Computed values

Q: What does r2SCAN+rVV10 give for Ba1 P2 Sr1 Zn1 in Cmc2$_1$, No. 36?
A: The wavenumber shift per unit pressure of the highest-lying mode is 5.8 cm-1/GPa, the mode gamma of the highest-energy phonon is 0.99, the minimum mode Grüneisen parameter for frequencies at or above 50 cm-1 is 0.4 and the K is 47 GPa.

Experiment gives Zr (P6/mmm) a bulk modulus of 104 GPa (ultrasonic interferometry at 6.9-10.9 GPa).
Task: estimate the DFT-r2SCAN result for omega-Zr in P6/mmm.
Answer: wavenumber shift per unit pressure of the highest-lying mode 1.7 cm-1/GPa, mode gamma of the highest-energy phonon 1.10, minimum mode Grüneisen parameter for frequencies at or above 50 cm-1 -0.2 and K 97 GPa

Q: What does DFT-r2SCAN give for L12 Cu3Ag in Pm-3m?
A: The wavenumber shift per unit pressure of the highest-lying mode is 3.8 cm-1/GPa, the mode gamma of the highest-energy phonon is 2.44, the minimum mode Grüneisen parameter for frequencies at or above 50 cm-1 is 2.06 and the K is 143 GPa.

When Bi2O3 (P-421c) is measured, the bulk modulus is 38 GPa (powder, synchrotron X-ray diffraction in a diamond anvil cell).
Task: estimate the DFT-r2SCAN result for tetragonal β-bismuth(III) oxide.
Answer: wavenumber shift per unit pressure of the highest-lying mode 4.4 cm-1/GPa, mode gamma of the highest-energy phonon 0.24, minimum mode Grüneisen parameter for frequencies at or above 50 cm-1 -1.0 and K 35 GPa